Simulation summary

We ran DFT-r2SCAN on FeO2 (P42nm) (-0.8% uniaxial strain along [100]) and found that its average volume per atom is 9 Å^3/atom. In experiments on unstrained FeO2 (P1), the volume is 14.21 Å³/atom (diffraction).
We ran Stillinger-Weber (force field) on Cd3SSe2 (P3m1) and found that its average volume per atom is 27 Å^3/atom.